First-principles data

Formula	Space group	Case	Method	Remark	Result	experimental value
NaBiO2	C2/c	-	DFT-PBE	-	mean distance from Bi to its 4 nearest neighbours 2.265 Å	-
ordered Zr0.5Ti0.5O2	Pnc2	Ti_Zr^0, periodic cell with 24 atoms	DFT-PBE	-	calculated widest gap near the Fermi level 2.808 eV; calculated gap between filled and empty levels 2.808 eV	undoped Zr0.5Ti0.5O2 (alloy, Pbcn): band gap 3.65 eV (diffuse reflectance at room temperature)
NbSTe	P-6m2	Bi_S, 1-in-8 replacement	PET-OMAD-S (machine-learned potential)	doubtful: it includes the strain energy of another functional's geometry	substitution energy 2.31 eV	-
RbAuI3	C2/m	(100) surface, 17.6-Å-thick slab	HSE06@PBE	-	electron affinity 4.43 eV	-
BiSbS3	-	2D slab	DFT-PBE	-	calculated widest gap near the Fermi level 0.820 eV; calculated gap between filled and empty levels 0.820 eV	-
InAlS3	Cm	-	PET-OMat-S+D3(BJ) (machine-learned potential)	without LO-TO splitting	highest zone-center phonon frequency 408 cm⁻¹	-
HfZrSi2O8	Imm2	-	DFT-PBEsol	-	volume 10.2 Å³ per atom	-
SrAl2Si2	P-3m1	Sr_Al^0, 45-atom host supercell, chemical potentials taken from the elemental phases	PET-OMAD-S (machine-learned potential)	-	formation energy 1.68 eV	-
ordered Cd0.5Zn0.5Te	P3m1	(11-20) surface, 6.6-Å-thick slab	DFT (LDA)	-	calculated smallest direct gap 2.076 eV	-
TiSn3S8	R-3m	Va_S^0 (next to 3 Sn), 24-atom host supercell, chemical potentials taken from the elemental phases	PET-OMAD-S (machine-learned potential)	-	formation energy 1.29 eV	-
ordered MoS0.25Te1.75	P3m1	Va_Mo^0 (site 4 of 4), 36-atom host supercell, chemical potentials taken from the elemental phases	rev-vdW-DF2	-	formation energy 3.33 eV	-
TiSiN2O	Cc	-	GW (G0W0@PBE)	-	calculated band gap 4.34 eV	-
Co8AsP3	Pm	-	PET-OMat-S (machine-learned potential)	-	volume 11.1 Å³ per atom	-
Bi2Te2Se	R-3m	Sb_Se, -1% biaxial strain in the (0001) plane (indexed on the ordered cell), 14.3% Sb doping	PBE+D3(BJ)	doubtful	lattice constant c 29.94 Å	-
erniggliite (Tl2As2SnS6)	-	Va_Tl^0, periodic cell with 33 atoms	DFT-PBE	-	net spin moment of the cell 0.998 μB; largest spin moment on one atom 0.053 μB	-
Ga3Al2Sb5	R3m	(11-20) surface, 4.4 Å film	DFT-PBE	-	surface energy 0.39 J/m²	-
Zn7CdS2Se2Te4	Pm	-	DFT-PBEsol	-	volume 25.0 Å³ per atom	-
Cd5S4Se	R3m	(11-20) surface, 8.3 Å film	DFT-PBEsol	-	electron affinity 4.34 eV	-
C14 Laves phase Mg2Cu3Si	-	(10-10) surface, 12.9-Å-thick slab	AM05	-	work function 3.52 eV	-
Na2Te	Fm-3m	-	DFT-r2SCAN	-	calculated widest gap near the Fermi level 2.632 eV; calculated gap between filled and empty levels 2.632 eV	-
α-KHF2	-	-	PET-MAD-S 1.6+D3(BJ) (machine-learned potential)	-	formation energy -2.48 eV per atom	formation enthalpy -920.1 kJ/mol (tetragonal, 298 K)
Mn3GaN	Pm-3m	-	DFT (LDA)	-	volume 10.0 Å³ per atom	-
Mo3CrN4	P-6m2	-	DFT (LDA)	doubtful: it includes the strain energy of another functional's geometry	formation energy -0.84 eV per atom	-
Sn2AsBr	Pmn2_1	2D slab, 2-layer-thick film	DFT (LDA)	-	ionization potential 5.34 eV	-